Computed values

| Compound | Space group | Theory | Cell volume per atom [Å³ per atom] | lab value |
|---|---|---|---|---|
| Ga2AsSb | P3m1 | r²SCAN | 26 | - |
| ordered AlP0.5As0.5 | Pmn2_1 | PBEsol | 22 | - |
| AlN | F-43m | PBE | 11 | AlN (P63mc): volume 10.43 Å³/atom (diffraction) |
| ScTaAlGaSi2 | C2 | PET-OMAD-S (machine-learned potential) | 16 | - |
| ordered Sn0.5Si0.5 | F-43m | GFN1-xTB (tight binding) | 27 | - |
| PbSnNF | Pmm2 | rev-vdW-DF2 | 19 | - |
| AgIn | P-6m2 | PET-OMAD-S (machine-learned potential) | 20 | - |
| InGa5P3As3 | P31m | PBE | 23 | - |
| Mg2Cd2HgTe5 | C2 | r²SCAN | 35 | - |
| rock-salt zirconium nitride | - | r²SCAN | 12 | volume 11.99 Å³/atom (diffraction) |
| hafnium oxide | P4_2/nmc | optB88-vdW | 11 | HfO2 (P21/c): volume 11.53 Å³/atom (diffraction) |
| magnesium tin nitride | R3m | PBE+D3(BJ) | 14 | - |
| Al5PSb3As | Cm | PBEsol | 26 | - |
| wurtzite gallium antimonide | P6_3mc | PBE | 30 | - |
| α-titanium(III) oxide | - | PBEsol | 10 | volume 10.44 Å³/atom (diffraction) |
| CdHgSTe | R3m | Stillinger-Weber (force field) | 29 | - |
| 2H-gallium(II) sulfide | - | SevenNet-l3i5+D3(BJ) (machine-learned potential) | 21 | volume 21.57 Å³/atom (diffraction) |
| B1 sodium hydride | - | PBEsol | 14 | volume 14.53 Å³/atom (diffraction) |
| C14 Mg2Y | P6_3/mmc | PBEsol | 25 | volume 25.65 Å³/atom (diffraction) |
| Na2MnCl4 | Pbam | MACE-MPA-0 (machine-learned potential) | 23 | volume 22.66 Å³/atom (diffraction) |
| ordered Mg0.75Zn0.25I2 | P-3m1 | rev-vdW-DF2 | 34 | - |
| Ga3FeO6 | R3 | PBEsol | 10 | - |
| W2Co3Mo3 | C2 | MACE-MPA-0 (machine-learned potential) | 14 | - |
| ScInGa2O6 | R3 | PBEsol | 11 | - |
| AlInGa2As4 | P-42m | PBEsol | 24 | - |
| RbSn4P3O12 | F-43c | PBE | 19 | - |
| ordered Zr0.5Ti0.5N | P4/mmm | LDA | 10 | - |
| Ru2GaBi | P2_1 | PBEsol | 16 | - |
| ordered InSe0.625S0.375 | Cm | PBE+D3(BJ) | 28 | - |
| Fe2Co3MnNi2 | Pmmm | PBEsol | 11 | - |
| PdNiGe2 | P2_1/m | PBE | 15 | - |
| La2Al2I | P6_3/mmc | PET-OMAD-S (machine-learned potential) | 28 | volume 29.14 Å³/atom (diffraction) |